Simulation summary

* W$_2$Mo$_3$AlN$_6$ [P3m1], neutral molybdenum vacancy defect (site 3 of 3), 48-atom cell: optB86b-vdW D(E) averaged from about 0.4 eV below to about 0.4 eV above E$_F$ 0.557 states/eV per atom
* Mn5Si3-type Ti$_5$Si$_3$, niobium on the titanium site (15-fold site), 5% Nb: LDA D(E) averaged from about 0.4 eV below to about 0.4 eV above E$_F$ 0.754 states/eV per atom
* SnI$_2$ [C2/m], sulfur on the iodine site (site 2 of 3), 1 in 18: optPBE-vdW (remark: doubtful) net spin magnetisation per cell 0.043 μB, largest atomic spin magnetic moment 0.004 μB
* BaSr2Ag6 [P6/mmm], neutral Ag interstitial, 27-atom cell: r²SCAN D(E) averaged from about 0.4 eV below to about 0.4 eV above E$_F$ 0.383 states/eV per atom
* tetragonal spinel ZnV$_2$O$_4$: PBEsol+DMFT (remark: not the ground state) max. long-lived d moment (PM state) 1.913 μB, maximum instantaneous local moment of a d shell 2.139 μB
* Hf2VZn [P4/mmm], (110) surface, 6.9 Å film: r²SCAN (remark: doubtful) work function 4.14 eV
* Ba$_2$AuAs [Fm-3m]: r²SCAN calculated bandgap 0.83 eV
* In2TeS [Pmn21]: PBEsol orientationally averaged effective hole mass (harmonic average) 0.434 mₑ, Voigt–Reuss–Hill shear modulus 17.63 GPa, Hill Young's modulus E$_H$ 44.02 GPa, Poisson's ratio (Voigt–Reuss–Hill average) 0.249, longitudinal acoustic velocity (polycrystalline average) 2.987 km/s
* Ta$_4$CN [C2/m], neutral interstitial hydrogen, 36-atom cell: PBEsol D(E) averaged from about 0.4 eV below to about 0.4 eV above E$_F$ 0.356 states/eV per atom
* Ba$_2$Au$_3$Si [Pmm2], neutral interstitial carbon, 24-atom cell, from the pure elements: r2SCAN+SOC (remark: doubtful: it includes the strain energy of another functional's geometry) formation enthalpy 0.51 eV
* Y$_3$InS [Cmcm]: HISS calculated bandgap 0.00 eV
* (100)-oriented U$_2$Co$_2$In surface [P4/mbm], 11.0 Å film: LDA work function 3.55 eV
* 1T-TaTe$_2$ [P-3m1]: r2SCAN+D3(BJ) D(E) averaged from about 0.2 eV below to about 0.2 eV above E$_F$ 0.577 states/eV per atom, mean Fermi speed 5.175 10⁵ m/s
* Y$_5$CN$_4$ [R-3m], neutral yttrium vacancy defect (site 1 of 3), 30-atom cell: r²SCAN D(E) averaged from about 0.4 eV below to about 0.4 eV above E$_F$ 0.552 states/eV per atom
* MnPd$_6$Bi [P4/mmm], platinum on the palladium site (next to 2 Bi, 2 Mn and 8 Pd), 1 in 24: MACE-MPA-0 (machine-learned potential) energy of substitution 0.05 eV
* Ni$_3$P, (001) film, about 10 Å thick, with Cu for the outermost Ni: TM work function 3.84 eV
* La$_5$Ag$_4$Cu [P4/mmm]: PET-MAD-S 1.6 (machine-learned potential) lowest q = 0 optical phonon frequency ν$_{opt}$ (minus sign if imaginary) 23.08 1/cm
* YSi2 [P6/mmm], Mg substituting for Y, 1 in 8: MGGAC D(E) averaged from about 0.4 eV below to about 0.4 eV above E$_F$ 0.502 states/eV per atom
* Ga$_2$Te$_5$ [Cmc2$_1$]: r2SCAN+D3(BJ) calculated E$_g$^dir 1.001 eV; vs experiment: Ga2Te5 (I4/m): smallest direct gap 1.36 eV (film, optical absorption corrected for scattering)
* Fe2PdNi6 [C2/m], (001) surface, 7.1 Å film: PBEsol+DMFT max. long-lived d moment (PM state) 2.608 μB, maximum instantaneous local moment of a d shell 2.793 μB
* WMoSiGe3 [Cm]: WC D(E) averaged from about 0.2 eV below to about 0.2 eV above E$_F$ 0.200 states/eV per atom
* PbSn3Se4 [Cmmm], neutral Pb vacancy, 32-atom cell, from the pure elements: SevenNet-l3i5 (machine-learned potential) formation enthalpy 0.75 eV
* Zr8CO3 [C2/m], neutral Zr vacancy (site 3 of 3), 36-atom cell, from the pure elements: PBEsol formation enthalpy 3.63 eV
* Ta2W3S5Se5 [Cm], P substituting for Se (site 1 of 5), 1 in 15: r2SCAN+SOC (remark: doubtful: it includes the strain energy of another functional's geometry) energy of substitution 1.32 eV
* SnSi7Ge8 [P3m1], neutral O interstitial, 32-atom cell: PBE0 calculated maximum gap around the Fermi energy 1.426 eV, calculated gap between the highest occupied and lowest unoccupied levels 1.426 eV
* RhPdGa [I4mm], cobalt on the palladium site, 1 in 9: PBEsol D(E) averaged from about 0.4 eV below to about 0.4 eV above E$_F$ 0.728 states/eV per atom, spin polarization P close to the Fermi level -13.41 %, net spin magnetisation per cell 2.1 μB, largest atomic spin magnetic moment 1.635 μB
* MgLaAgSi2 [I-4m2], neutral Ag vacancy, 25-atom cell: optB88-vdW D(E) averaged from about 0.4 eV below to about 0.4 eV above E$_F$ 0.403 states/eV per atom
* InAlSe3 [R3m], sheet, 2 layers: LDA+SOC (remark: doubtful) work function 6.28 eV
* (110)-oriented Pb$_4$SnTe$_5$ surface [I4/mmm], 9.6 Å film: HSEsol CBM depth below vacuum 3.66 eV
* Cr2Mn3Al [P4/mmm]: PBEsol D(E) averaged from about 0.4 eV below to about 0.4 eV above E$_F$ 0.867 states/eV per atom
* V$_5$S$_4$ [I4/m], ruthenium on the vanadium site (7-fold site), 6.67% Ru: PBEsol D(E) averaged from about 0.4 eV below to about 0.4 eV above E$_F$ 0.622 states/eV per atom
* (010)-oriented FePd$_6$Au$_5$ surface [Cmmm], 11.9 Å film: r²SCAN D(E) averaged from about 0.2 eV below to about 0.2 eV above E$_F$ 0.495 states/eV per atom, spin polarization P close to the Fermi level -28.84 %, largest atomic spin magnetic moment 3.662 μB